First-principles data

When C22H18Cl4O4 (C2/m) is measured, the volume is 10.70 Å³/atom (100 K, diffraction). With r2SCAN+rVV10, we obtain for monoclinic C22H18Cl4O4 (#12) a volume of 10.3 Å³ per atom.
With r2SCAN+rVV10, we obtain for monoclinic CuNiMnTe3 (#11) a volume of 22.8 Å³ per atom.